Computed values

EuYN₂ (space group P4/nmm)
functional: r2SCAN meta-GGA
cell volume per atom: 15.3 A^3/atom

EuAsO4 (space group I41/amd)
functional: r2SCAN+rVV10
cell volume per atom: 13.6 A^3/atom
lab value: volume = 13.62 Å³/atom (295 K, diffraction)

SnBr₂ (space group Pmn2₁)
functional: r2SCAN meta-GGA
cell volume per atom: 35.7 A^3/atom

Na2BaGe4 (space group P1)
functional: r2SCAN meta-GGA
cell volume per atom: 29.6 A^3/atom

PrLuO₃ (space group Cmcm)
functional: r2SCAN meta-GGA
cell volume per atom: 14.1 A^3/atom

Pb₃TeI₄ (space group P3̄m1)
functional: r2SCAN+rVV10
cell volume per atom: 40.4 A^3/atom

VO2 (space group Pca21)
functional: DFT (PBE)
cell volume per atom: 9.0 A^3/atom
lab value: VO2 (P21/c): volume = 9.79 Å³/atom (diffraction)

KNaLaTaO₅ (space group P4/nmm)
functional: r2SCAN meta-GGA
cell volume per atom: 15.5 A^3/atom

Ca2YNbO6 (space group P21/c)
functional: r2SCANh
cell volume per atom: 13.0 A^3/atom

Cs₃GdI₂Cl₄ (space group C2/c)
functional: DFT (PBE)
cell volume per atom: 49.4 A^3/atom

Sr₂SeI₂ (space group P3̄m1)
functional: DFT (PBE)
cell volume per atom: 43.0 A^3/atom

ThPt₂ (space group I4/mmm)
functional: r2SCAN+rVV10
cell volume per atom: 20.8 A^3/atom

KY₂CuS₄ (space group Cmcm)
functional: DFT (PBEsol)
cell volume per atom: 21.9 A^3/atom
lab value: volume = 22.50 Å³/atom (diffraction)

CsKP₃ (space group Fmmm)
functional: HSEsol
cell volume per atom: 30.5 A^3/atom

ZnAl₂Se₄ (space group I4̄)
functional: r2SCAN meta-GGA
cell volume per atom: 24.2 A^3/atom
lab value: volume = 23.58 Å³/atom (diffraction)

MnFe₄Ru₇Ga₄ (space group P4̄3m)
functional: r2SCAN meta-GGA
cell volume per atom: 13.3 A^3/atom